First-principles data

When α-Al4SiC4 (pressurized to 1.5 GPa) is calculated with LDA, the computed band gap is 1.22 eV. In experiments on Al4SiC4 (hexagonal wurtzite-type Al4SiC4, P63mc) at ambient pressure, the band gap is 2.5 eV (phase modulated spectroscopic ellipsometry).

When Mo2Ga3Si (Fdd2) is calculated with SevenNet-0 (machine-learned potential) (remark: doubtful: it relaxed to a cell whose proportions differ from the given one's by over 8%), the compression modulus is 99 GPa.

When Sc2GaAlN4 (P4mm) is calculated with HSE06, the volumetric mass density is 4.930 g/cm³, the avg. NN distance rNN is 2.033 Å, the lattice parameter along the a axis is 3.104 Å, the lattice parameter c is 8.483 Å and the mean Ga-site bond distance (CN = 6) is 2.146 Å.

When Ni2In-type MnNiSi is calculated with HISS, the density of states N(E) averaged over approximately EF ± 0.2 eV is 0.204 states/eV per atom, the spin polarisation in the vicinity of the Fermi level is -23.53 % and the largest atomic spin magnetic moment is 3.961 Bohr magnetons.

We ran HSE06+D3 on CF4 (Fdd2) and found that its computed band gap is 11.65 eV.

When FeCo2Pd5 (Cmmm, orthorhombic) is calculated with PBEsol, the volumetric mass density is 10.97 g/cm³, the avg. NN distance rNN is 2.621 Å, the lattice parameter along the a axis is 7.530 Å, the b is 7.587 Å, the lattice parameter c is 3.738 Å and the mean Pd-site bond distance (CN = 12) is 2.668 Å.

When TiSn3S8 (P3m1, trigonal) (-1% [1-100] uniaxial strain) is calculated with HSE06+D3(BJ), the computed minimum vertical band gap is 1.402 eV.

We ran PBEsol on FeNi2Te4 (C2/m) (+1% biaxial strain in the (100) plane, other dimensions held) and found that its density of states N(E) averaged over approximately EF ± 0.2 eV is 0.814 states/eV per atom, its spin polarisation in the vicinity of the Fermi level is -16.26 %, its largest atomic spin magnetic moment is 0.667 Bohr magnetons, its energy relative to the unstrained structure is 2.398 meV/atom and its avg. in-plane stress (+ = tension) is 2.042 GPa.

When Hg2Cd2STe3 (Pmmm, orthorhombic) is calculated with HSE06 (remark: doubtful: it includes the strain energy of another functional's geometry), the formation enthalpy is -0.23 eV per atom.

When LaPdCuZn (R3m, rhombohedral) is calculated with HSE06, the minimum optical phonon frequency ω_min at the Γ point (imaginary modes negative) is 82.61 cm^-1.

When Mn5FeC2 (Pmn21, orthorhombic) (pressurized to 6 GPa) is calculated with PBEsol, the density of states N(E) averaged over approximately EF ± 0.4 eV is 1.121 states/eV per atom.

When ZnNi3 (I4/mmm, tetragonal) is calculated with PET-OMat-S (machine-learned potential), the formation enthalpy is -0.12 eV per atom.

We ran PBEsol on LaRu2GeSi (I4mm, tetragonal) and found that its density of states N(E) averaged over approximately EF ± 0.2 eV is 0.455 states/eV per atom.

We ran PBEsol on a free-standing 2D crystal of NbSe2Cl2 and found that its electron effective mass m* is 1.57 mₑ.

When ordered Ta0.5Nb0.5C (P2/m, monoclinic) (P2/m site ordering) is calculated with SCAN, the density of states N(E) averaged over approximately EF ± 0.4 eV is 0.323 states/eV per atom.

When Nb3WAl2C2 (P3m1, trigonal) is calculated with r2SCAN, the formation enthalpy is -0.48 eV per atom.